Calculated properties

According to PBE, a neutral missing germanium atom (VGe) in Si4GeC3 (P-43m) (supercell of 64 atoms) (remark: doubtful: the average over energy may be far from the value at the Fermi level itself, and can even change the other way) has a density of states within about 0.4 eV of the Fermi energy of 0.056 states/eV per atom. Measurements on Fe0.5Ni0.5 (alloy, Fm-3m) find an ordered moment of 2.6 μB (for Fe, neutron diffraction and magnetometry). According to PBEsol, NiFe (P-6m2) has a density of states within about 0.4 eV of the Fermi energy of 1.068 states/eV per atom, a degree of spin polarisation around E_F of -30.72 % and a maximum spin magnetic moment on a single atom of 2.342 Bohr magnetons. At the LDA level, Ge5Si2C5 (Pm) shows a density of states within about 0.4 eV of the Fermi energy of 0.082 states/eV per atom. At the PBEsol level, the neutral boron interstitial (B_{i}) in WC-type WN (supercell of 36 atoms) shows a density of states within about 0.4 eV of the Fermi energy of 0.423 states/eV per atom. At the SCAN level, a neutral B interstitial in NbAl12 (Im-3) (26-atom cell) shows a density of states within about 0.4 eV of the Fermi energy of 0.360 states/eV per atom. At the PBE level, Mo substituting for W in WGe2 (I4/mmm) (1 in 9) shows a density of states within about 0.4 eV of the Fermi energy of 0.281 states/eV per atom. At the PBE level, a rhodium-on-copper substitution (RhCu) in L12 Cu3Pt (substitution level 1/24) shows a density of states within about 0.4 eV of the Fermi energy of 0.504 states/eV per atom. According to PBEsol, a neutral Pt vacancy (site 5 of 5) in PdPt5GeSi5 (P4mm) (48-atom cell) has a density of states within about 0.4 eV of the Fermi energy of 0.208 states/eV per atom. According to r2SCAN, InPb (I-4m2) has a density of states within about 0.4 eV of the Fermi energy of 0.534 states/eV per atom. At the PBEsol level, a neutral titanium antisite on the niobium site (TiNb) in TiNbCN (P-1) (supercell of 32 atoms) shows a density of states within about 0.4 eV of the Fermi energy of 0.346 states/eV per atom. According to PBE, In (Im-3m) (remark: doubtful) has a density of states within about 0.4 eV of the Fermi energy of 0.513 states/eV per atom. According to PBE, ordered Ta0.25Nb0.75Se2 (P2/m) has a density of states within about 0.4 eV of the Fermi energy of 0.645 states/eV per atom. According to r2SCAN, a neutral Cd vacancy (4-fold site) in CsCd4As3 (R-3m) (32-atom cell) has a density of states within about 0.4 eV of the Fermi energy of 0.331 states/eV per atom. At the PBE level, Ag substituting for Pd in PtPdSi (F-43m) (1 in 8) (remark: doubtful) shows a density of states within about 0.4 eV of the Fermi energy of 0.418 states/eV per atom. According to PBE, Al2Cu (P-3m1) has a density of states within about 0.4 eV of the Fermi energy of 0.261 states/eV per atom. According to PBE+D3(BJ), Pt2S2SeTe (Pm) has a density of states within about 0.4 eV of the Fermi energy of 0.251 states/eV per atom. At the PBEsol level, a scandium-on-zirconium substitution (ScZr) in ordered Hf0.5Zr0.5N (P-3m1) (substitution level 1/8) shows a density of states within about 0.4 eV of the Fermi energy of 0.244 states/eV per atom. At the vdW-DF-cx level, Mo6IrNi (Pm-3) shows a density of states within about 0.4 eV of the Fermi energy of 1.107 states/eV per atom. In experiments on Fe3N (P6322), the ordered moment is 2.2 μB (powder, for Fe, 4.2 K, time-of-flight neutron diffraction). At the PBEsol level, Fe3N (P6322) shows a density of states within about 0.4 eV of the Fermi energy of 0.918 states/eV per atom, a degree of spin polarisation around E_F of -36.29 % and a maximum spin magnetic moment on a single atom of 1.947 Bohr magnetons. According to r2SCAN, ordered Hf0.25Zr0.75N (Pm-3m) has a density of states within about 0.4 eV of the Fermi energy of 0.307 states/eV per atom. At the TPSS level, a neutral missing carbon atom (VC) (site 2 of 4) in Sn2Si3C4Ge (Cm) (supercell of 30 atoms) shows a density of states within about 0.4 eV of the Fermi energy of 0.234 states/eV per atom. According to AM05, a selenium-on-sulfur substitution (SeS) in Pd4S (P-421c) (substitution level 1/8) has a density of states within about 0.4 eV of the Fermi energy of 0.605 states/eV per atom. At the PBEsol level, Pt3Hg (Pm-3m) shows a density of states within about 0.4 eV of the Fermi energy of 0.870 states/eV per atom. According to LDA, W2Ta2S3Se5 (P3m1) has a density of states within about 0.4 eV of the Fermi energy of 0.374 states/eV per atom. At the PW91 level, a neutral vanadium antisite on the manganese site in VMn (Pm-3m) (supercell of 32 atoms) (remark: doubtful: the average over energy may be far from the value at the Fermi level itself, and can even change the other way) shows a density of states within about 0.4 eV of the Fermi energy of 0.525 states/eV per atom. According to LDA, C14 YOs2 (P63/mmc) has a density of states within about 0.4 eV of the Fermi energy of 0.933 states/eV per atom. According to PBEsol, the neutral boron interstitial (B_{i}) in Li11Mg (P-6m2) (supercell of 48 atoms) has a density of states within about 0.4 eV of the Fermi energy of 0.442 states/eV per atom. According to r2SCAN+D4, a neutral Te vacancy (site 5 of 6) in InSb3Te6 (Cm) (30-atom cell) has a density of states within about 0.4 eV of the Fermi energy of 0.228 states/eV per atom. According to LDA, ordered GaAs0.5Sb0.5 (R3m) has a density of states within about 0.4 eV of the Fermi energy of 0.043 states/eV per atom. At the PBEsol level, Zr3WMo2N6 (R3) shows a density of states within about 0.4 eV of the Fermi energy of 0.261 states/eV per atom, a Voigt–Reuss–Hill shear modulus of 157.5 GPa, a Hill-averaged Young's modulus of 403.9 GPa, a c11 of 431.5 GPa, a c12 of 255.6 GPa and a c13 of 178.2 GPa. At the LDA level, I substituting for S (site 1 of 3) in TaMoS3Se (P3m1) (1 in 12) shows a density of states within about 0.4 eV of the Fermi energy of 0.250 states/eV per atom. According to LDA, a gallium-on-germanium substitution (GaGe) (site 4 of 4) in Ge4SiC (P3m1) (substitution level 1/16) has a density of states within about 0.4 eV of the Fermi energy of 0.151 states/eV per atom.